Computed values

CsCl-type PdCu
functional: PET-OMat-S (machine-learned potential)
heat of formation: -0.1 eV per atom
lab value: formation enthalpy -0.131 eV/atom

FrCsPtH2 (space group P4/nmm, tetragonal)
functional: LAK
remark: doubtful: it includes the strain energy of another functional's geometry
heat of formation: -0.5 eV per atom

In8Bi2AsP3 (space group Pm)
functional: DFT-HSE06
remark: doubtful: it includes the strain energy of another functional's geometry
heat of formation: 0.0 eV per atom

In4AlP2Sb3 (space group C2, monoclinic)
functional: DFT-PBEsol
heat of formation: 0.1 eV per atom

In6GaAsP2Sb4 (space group Cm, monoclinic)
functional: SOGGA
heat of formation: -0.1 eV per atom

Y2LuHf3Ir6 (space group Immm)
functional: MACE-MPA-0 (machine-learned potential)
heat of formation: -0.8 eV per atom

SrBi4O6Br2 (space group I4/mmm, tetragonal)
functional: DFT (LDA)
remark: doubtful: it includes the strain energy of another functional's geometry
heat of formation: -1.7 eV per atom

BaAg2GaSe4 (space group I-42m, tetragonal)
functional: r2SCAN+SOC
heat of formation: -0.9 eV per atom

MoZrCN (space group P4mm, tetragonal)
functional: DFT-PBEsol
heat of formation: -0.8 eV per atom

Sr2RhPt3Si4 (space group P-4m2, tetragonal)
functional: PET-OMat-S (machine-learned potential)
heat of formation: -0.9 eV per atom

As2PTe3 (space group Cm)
functional: rVV10
heat of formation: 0.1 eV per atom

TiCo2NiSi5 (space group P3m1)
functional: RPA@r2SCAN
heat of formation: -0.4 eV per atom

TiAg2Al4 (space group R-3m)
functional: vdW-DF-C09
remark: doubtful: it includes the strain energy of another functional's geometry
heat of formation: -0.1 eV per atom

BeSiSb2 (space group Amm2)
functional: DFT-PBEsol
heat of formation: 0.2 eV per atom

TiAgGe2 (space group P4/nmm, tetragonal)
functional: PET-MAD-S 1.6 (machine-learned potential)
heat of formation: -0.2 eV per atom

Ta3C (space group Cmcm)
functional: DFT-r2SCAN
heat of formation: -0.1 eV per atom